Computed values

K2InBO4 (F-43m) by HSE → calculated band gap 3.65 eV
Bi5SbTe6 (P3m1) by RPBE+D3 (remark: doubtful: the gap is so narrow that the bands may be crossed or inverted) → calculated band gap 0.07 eV
cesium lead trifluoride (CsPbF3) (Pm-3m), constrained to the CsCaF3 lattice by RPBE+D3 → calculated band gap 1.59 eV
La2FeGaO6 (R-3) by r2SCANh (remark: not the ground state) → calculated band gap 2.88 eV
NaSbSeTe, two-dimensional crystal by rev-vdW-DF2 → calculated band gap 0.55 eV
Cs2Sn2Cl3I3 (P-4m2) by HSE06@PBE → calculated band gap 0.61 eV
calcite CaCO3 (R-3c), at 6 GPa by PBE0@PBE → calculated band gap 8.09 eV
SiGe5 (I-4m2), 3 GPa by GFN1-xTB (tight binding) (remark: doubtful: the gap is so narrow that the bands may be crossed or inverted) → calculated band gap 0.11 eV
germanium monotelluride (GeTe) (P6_3/mmc) by HSE → calculated band gap 0.00 eV [experiment: GeTe (distorted rock salt, R3m): band gap 0.6 eV]
SnGeO4 (Cmmm), +1.5% uniaxial strain along [010] by HSE06@PBE → calculated band gap 2.27 eV
Si2GeO6 (C2) by HSE06@PBE → calculated band gap 6.79 eV
orthorhombic magnesium silicon nitride, +3% (010) biaxial strain, out-of-plane dimension fixed by HSE06@PBE → calculated band gap 4.93 eV [experiment: unstrained MgSiN2 (Pna21): band gap 5.6 eV (X-ray emission and absorption)]